Simulation summary

SevenNet-l3i5 (machine-learned potential) gives monoclinic SnHfMg4O8 (space group P2/m) an average volume per atom of 11.6 Å^3/atom. PET-OMat-S (machine-learned potential) predicts that orthorhombic AlScYN3 (space group Cmmm) (remark: without LO-TO splitting) has a highest optical phonon frequency at Γ of 742 1/cm. rigid-ion Morse (force field) predicts that orthorhombic ZnMnO2 (space group Pmc2_1) has an average volume per atom of 12.7 Å^3/atom. DFT-PBEsol predicts that CsCu2Br3 (space group Cmcm) (at 3 GPa) has an average volume per atom of 24.5 Å^3/atom. As measured, CsCu2Br3 (Cmcm) at ambient pressure has a volume of 29.52 Å³/atom (diffraction). rev-vdW-DF2 gives Mn2AsBr (space group R3m) an average volume per atom of 21.3 Å^3/atom. DFT-PBE gives an isolated sheet of ordered WSe1.5S0.5 a hole eff. mass (directional harmonic avg.) of 0.441 m0. DFT (r2SCAN) gives rhombohedral NbTaLiKO6 (space group R3) a computed E_gap of 2.95 eV. WC predicts that cubic beryllium carbide (Be2C) (space group Fm-3m) (ε = -2.25% along [111], all other strain components zero) has a computed smallest valence-to-conduction band gap at the same k-point of 4.055 eV. SevenNet-0+D3(BJ) (machine-learned potential) gives KNbO3 (space group Pm-3m) (-1.5% biaxial strain in the (110) plane) (remark: without LO-TO splitting) a highest optical phonon frequency at Γ of 514 1/cm. Experimentally, unstrained KNbO3 (cubic, Pm-3m) has a highest zone-centre phonon of 815 cm⁻¹ (1180 K, LO3 mode, IR reflectance). BLYP predicts that ε-SnCu3 (space group Pmmn) (ε = -3% along [001], all other strain components zero) has an average DOS within approximately ±0.2 eV of the Fermi level of 0.276 states/eV per atom, an energy difference ΔE with respect to the unstrained lattice of 4.335 meV per atom and a uniaxial stress (+ tensile, − compressive) of -3.096 GPa. DFT-PBE predicts that a sheet of NiO (on the lattice of SnO) has a work function Φ of 5.17 eV. DFT-PBE gives rhombohedral PdCo3Si4 (space group R3) a formation energy of -0.49 eV atom⁻¹.